Simulation summary

With PBE+D3(BJ), we obtain for a sheet of Tl2PbGeTe2 (two layers, turned 180°, Te over Te) a N(E) within ~0.2 eV of E_F of 0.096 states/eV per atom and a bilayer E_bind per unit area of 0.209 J m⁻². With GGA-PBE, we obtain for SnC (space group P63mc) an electron effective mass of 0.07 mₑ. With MACE-MPA-0 (machine-learned potential), we obtain for HgSiN2 (space group P3m1) a formation energy of 0.14 eV atom⁻¹. With PBE+D3(BJ), we obtain for a sheet of SnSe2 (two layers, parallel, Se over Se) a calculated E_g^dir of 1.060 eV. With PET-OMat-S+D3(BJ) (machine-learned potential), we obtain for a sheet of Bi2SSe2 (two layers, turned 180°, Se over Bi) a bilayer E_bind per unit area of 0.317 J m⁻². With PET-OMat-S (machine-learned potential), we obtain for Ni3SeS (space group R3) (1 + 1 superlattice) a formation energy of -0.31 eV atom⁻¹. With PET-OMAD-S+D3(BJ) (machine-learned potential), we obtain for a sheet of MoSe2 (two layers, turned 180°, Se over a hollow) a bilayer E_bind per unit area of 0.825 J m⁻². With GGA-PBE, we obtain for AlRu2Nb (space group P4/mmm) a calculated bandgap of 0.00 eV. With GFN1-xTB (tight binding), we obtain for fluorite-type CoSi2 (space group Fm-3m) an atomic volume of 13.7 Å^3/atom. As measured, it has a volume of 12.87 Å³/atom (diffraction). With GGA-PBEsol, we obtain for CrMnN2F2 (space group Cmmm) (1 + 1 superlattice) a formation energy of -0.97 eV atom⁻¹. Calculations on TaTiSiGe (space group Pmm2) with AM05 yield a N(E) within ~0.4 eV of E_F of 0.473 states/eV per atom. With PBE+D3(BJ), we obtain for InTlK2O2Se2 (space group Pmm2) (2 + 2 superlattice) an atomic volume of 26.7 Å^3/atom. Calculations on MoWP2Sb2 (space group Cm) with r²SCAN yield a Sb–neighbour distance averaged over the 4 closest atoms of 2.746 Å. Calculations on LuCsSe2 (space group R-3m) with r²SCAN yield a hole effective mass m_h* harmonically averaged over directions of 0.438 mₑ. Calculations on PdAg (space group Pmmm) (3 + 3 superlattice) with GGA-PBE yield an atomic volume of 16.5 Å^3/atom. With WC, we obtain for CdSnSe2 (space group R-3m) a calculated bandgap of 0.00 eV. With HSE06@PBE, we obtain for a sheet of CdCl2 a calculated E_g^dir of 5.309 eV. Calculations on a sheet of ZrS2 with r²SCAN yield an EA of 5.30 eV. With PET-MAD-S 1.6 (machine-learned potential), we obtain for zinc-blende GaP (space group F-43m) an atomic volume of 20.2 Å^3/atom. As measured, it has a volume of 20.24 Å³/atom (diffraction). Calculations on HgCdSTe (space group Pmm2) with GGA-PBE (remark: doubtful: it includes the strain energy of another functional's geometry) yield a formation energy of -0.33 eV atom⁻¹. With PBE+D3(BJ), we obtain for a sheet of PtSe2 (two layers, parallel, Se over Se) an a-axis lattice constant of 3.707 Å, a mean nearest-neighbour (NN) spacing of 2.516 Å, a thickness t measured between outermost atomic centres of 8.822 Å and a center-to-center interlayer distance of 6.174 Å. Calculations on 4H-Ag (space group P63/mmc) with GGA-PBE yield a N(E) within ~0.4 eV of E_F of 0.268 states/eV per atom. With GGA-PBEsol, we obtain for KNaLi2Te2 (space group Pccm) (2 + 2 superlattice) a formation energy of -1.02 eV atom⁻¹. With AM05, we obtain for Cd2SeTe (space group P-4m2) a hole effective mass m_h* harmonically averaged over directions of 0.123 mₑ. With PBE+D3(BJ), we obtain for a sheet of InGaS2 (two layers, parallel, S over a hollow) (remark: doubtful) an EA of 4.85 eV. Calculations on a sheet of GeC (two layers, turned 180°, C over C) with rev-vdW-DF2 yield a calculated E_g^dir of 1.764 eV. With r²SCAN, we obtain for Ni2InSb (space group Pmn21) a N(E) within ~0.4 eV of E_F of 0.363 states/eV per atom. With r2SCAN+rVV10, we obtain for a sheet of FeBr2 (two layers, parallel, Br over a deeper Br) an a-axis lattice constant of 3.701 Å, a mean nearest-neighbour (NN) spacing of 2.605 Å, a thickness t measured between outermost atomic centres of 9.232 Å and a center-to-center interlayer distance of 6.251 Å. Calculations on Ni2CoFeMn (space group Pm) (1 + 1 superlattice) with GGA-PBE yield a Fe–neighbour distance averaged over the 12 closest atoms of 2.542 Å and a Mn–neighbour distance averaged over the 12 closest atoms of 2.564 Å. With GGA-PBEsol, we obtain for GaAlCu2Co2As2 (space group P21) (2 + 2 superlattice) a N(E) within ~0.4 eV of E_F of 0.450 states/eV per atom. Calculations on ZrN (space group P63/mmc) with rev-vdW-DF2 yield a N(E) within ~0.4 eV of E_F of 0.370 states/eV per atom. Calculations on a sheet of BiSbSe2Te (two layers, parallel, Se over Te) with rVV10 yield an E_vac − E_VBM of 5.58 eV.